α-GaLiO2 (R-3m), -1.2% uniaxial strain along [11-20]
functional: WC
calculated band gap: 4.02 eV
experiment: unstrained GaLiO2 (Pna21): band gap = 5.6 eV (powder, optical band gap)

Sn2Ag3Au3 (P4mm), at 10 GPa
functional: PBEsol
density of states within about 0.2 eV of the Fermi level: 0.270 states/eV per atom

orthorhombic perovskite SnSrO3 (Pnma), +2% uniaxial strain along [010]
functional: rigid-ion Morse (force field)
energy relative to the unstrained cell: 3.079 meV/atom
uniaxial stress, positive in tension: 3.643 GPa

RbO3Br (R3m), on the lattice of CsO3Br
functional: PBEsol
lowest optical phonon at the zone centre (negative if imaginary): 55.73 cm⁻¹